compound & symmetry & system & expt. & functional & computed minimum vertical band gap [eV] \\
\hline
ordered PbZr0.5Ti0.5O3 & No. 123 & - & - & PBEsol & 2.198 \\
Sc3InAl2N6 & P3m1 & - & - & LDA (VWN) & 1.278 \\
MgCd2S3 & No. 156 & +1.2% biaxial strain in the (0001) plane & - & HSE06@PBE & 2.528 \\
magnesium niobate & No. 113 & +1.5% uniaxial strain along [110] & unstrained MgNb2O6 (Pbcn): optical gap = 4.2 eV (single crystal, 15 K, optical absorption edge) & PBE & 2.585 \\
ZnMgPI & No. 156 & - & - & HSE06@PBE & 1.729 \\
tetragonal barium titanium oxide & - & - & smallest direct gap = 3.13 eV (tetragonal, single crystal, 298 K, from k^2 extrapolation, optical absorption edge) & HSE03 & 3.416 \\
ordered Ge0.125Si0.875C & No. 156 & +1% uniaxial strain along [0001] & - & PBE0@PBE & 5.027 \\
ordered Sn0.25Ge0.25Si0.5O2 & No. 65 & -0.8% biaxial strain in the (001) plane & - & HSE03 & 3.883 \\
Sn2HfSSe5 & - & two-dimensional crystal & - & r2SCAN & 1.297 \\
rocksalt strontia & No. 225 & - & smallest direct gap = 5.79 eV (NaCl type, single crystal, 2 K, direct gap at X point) & PBE & 3.397 \\
GaTe & - & sheet, on the lattice of GaSe & - & PBE0@PBE & 3.763 \\
aluminum orthoborate & No. 167 & on the lattice of GaBO3 & - & HSE06@PBE & 6.943 \\
InCdScO4 & No. 160 & -1% biaxial strain in the (11-20) plane & - & PBEsol & 1.333 \\
beta-gallium(III) nitride & - & - & band gap = 3.3 eV (cubic) & PBEsol & 1.721 \\
Tl2Y2S3O & Pm & +2% biaxial strain in the (001) plane, other dimensions held & - & HSE06@PBE & 2.516 \\
GeCdZn4O6 & R3 & - & - & WC & 2.053 \\
ZnSnO2 & No. 99 & at 4 GPa & - & PBE+D3 & 1.151 \\
ordered W0.5Mo0.5Se2 & No. 51 & - & W0.5Mo0.5Se2 (alloy, P63/mmc): smallest direct gap = 1.56 eV (optical absorption at room temperature) & HSE06@PBE & 1.474 \\
cubic cesium lead tribromide & No. 221 & +2% uniaxial strain along [110], other dimensions held & - & GW (G₀W₀@PBE) & 2.459 \\
GaAlN2 & P3m1 & -1.5% uniaxial strain along [1-100], other dimensions held & - & HSE06@PBE & 4.263 \\
lead titanium oxide & No. 221 & on the lattice of PbCrO3 & - & HSE06 & 2.653 \\
NbYN2S & No. 187 & -0.5% uniaxial strain along [0001] & - & PBE & 0.470 \\
ordered Ba0.5Sr0.5ZrO3 & No. 25 & - & - & RPBE & 3.533 \\
GaAl2In3P3As3 & No. 8 & -1% uniaxial strain along [001] & - & HSE06@PBE & 1.796 \\